Computed values

formula	space group	case	method	volume [Å³/atom]	experimental value
khatyrkite (Al$_2$Cu)	-	uniaxially strained by -1.5% along [100]	DFT-r2SCAN	14.3	unstrained Al2Cu (I4/mcm): volume 14.96 Å³/atom (diffraction)
BNH$_5$I	Cmc2$_1$	-	r²SCAN+rVV10	12.3	-
B2 PtZr	-	-	EAM (force field)	19.7	volume 18.13 Å³/atom (diffraction)
Ta$_4$Nb$_7$	P-1	-0.5% (001) biaxial strain	PET-MAD-S 1.6 (machine-learned potential)	18.2	-
C$_4$H$_5$ClN$_2$O$_4$	P2$_1$/c	under an applied pressure of 3 GPa	HSE06+D3	9.0	C4H5ClN2O4 (P21/c) at ambient pressure: volume 10.63 Å³/atom (294 K, diffraction)
CuNbO$_3$	P2$_1$/c	-	DFT-PBEsol	10.9	CuNbO3 (C2/m): volume 13.54 Å³/atom (diffraction)
LaFeNb$_2$O$_7$Cl	P4/mmm	-	PET-OMat-S (machine-learned potential)	15.5	-
scandium(III) telluride (Sc$_2$Te$_3$)	Fddd	+0.5% (100) biaxial strain	vdW-DF2	33.1	unstrained Sc2Te3 (Fddd): volume 29.41 Å³/atom (298 K, diffraction)
beta-TaRu	-	under an applied pressure of 3 GPa	LAK	16.2	TaRu (Pm-3m) at ambient pressure: volume 16.19 Å³/atom (diffraction)
BaAu$_2$	P6/mmm	-	MACE-MPA-0 (machine-learned potential)	29.6	volume 27.44 Å³/atom (diffraction)
MoNiAg$_2$Al$_6$	Amm2	-	HISS	14.9	-
SrMg$_2$Pt	Cmcm	-	BEEF-vdW	25.4	-
C$_8$H$_6$Te$_2$	P2$_1$/c	under an applied pressure of 0.5 GPa	rVV10	12.9	-
Ga$_3$Al$_5$As$_8$	Cm	ordering with Cm symmetry, 50% of pairs unlike	PET-MAD-S 1.6 (machine-learned potential)	22.9	-
high-temperature V3O5	C2/c	at 7.5 GPa	PET-OMat-S (machine-learned potential)	10.5	V3O5 (C2/c) at ambient pressure: volume 10.17 Å³/atom (diffraction)
Hf$_3$IrAu$_2$Al$_3$	P-62m	under an applied pressure of 8 GPa	DFT-r2SCAN	16.9	-
ZnMoN$_2$	P6$_3$/mmc	-	DFT-r2SCAN	9.8	-
AuAg6	R-3m	at 10 GPa	EAM (force field)	16.0	-
MnSnS$_4$	P2/m	ferromagnetic (001) planes stacked antiferromagnetically	rev-vdW-DF2	20.0	-
ZrTl$_6$	Fm-3m	-	DFT (LDA)	26.2	-
MoAl$_3$	P6$_3$/mmc	-	MACE-MPA-0 (machine-learned potential)	14.7	MoAl3 (Cm): volume 15.11 Å³/atom (diffraction)
Pb$_4$SSe$_2$Te	P4/mmm	-	SG4	28.9	-
Sc3RhNi2Ge3	Amm2	-	PET-OMAD-S (machine-learned potential)	15.3	-
EuPt	P6$_3$/mmc	-	DFT-PBEsol	24.6	-